Calculated properties

## WGePbO6 in P2, monoclinic
HSE06@PBE results
computed smallest direct gap: 5.205 eV

## InSbSe3, two-dimensional (2D) nanosheet
DFT (PBEsol) results
computed smallest direct gap: 1.232 eV

## MgS in P63mc, hexagonal
DFT (PBEsol) results
computed smallest direct gap: 3.325 eV

## Cd5S2Se2Te in I-4m2, tetragonal, -4.5% uniaxial strain along [001]
r²SCANh results
computed smallest direct gap: 1.645 eV

## Cs2CuSbF6 in P4/mmm, tetragonal
DFT (PBE) results
remark: doubtful: the gap is so narrow that the bands may be crossed or inverted
computed smallest direct gap: 0.072 eV

## CsRbLi4Cl6 in C2/m, monoclinic
DFT (PBE) results
computed smallest direct gap: 5.201 eV

## SiGe in P3m1, trigonal
GW (G0W0@PBE) results
computed smallest direct gap: 0.878 eV

## AlNbC2 in P63mc, hexagonal
DFT (PBE) results
computed smallest direct gap: 1.183 eV

## BaSrZr2O6 in Pmm2
DFT-LDA results
computed smallest direct gap: 3.461 eV

## RhNbO4 in I41md, tetragonal
GLLB-SC results
computed smallest direct gap: 2.078 eV

## fluorite-type SiO2
DFT (PBEsol) results
computed smallest direct gap: 1.893 eV
expt.: SiO2 (P42/mnm): optical gap = 8.75 eV (single crystal, 290 K, optical absorption threshold)

## Zn4SSe2Te in Pm, monoclinic
PBEsol+D3(BJ) results
computed smallest direct gap: 0.540 eV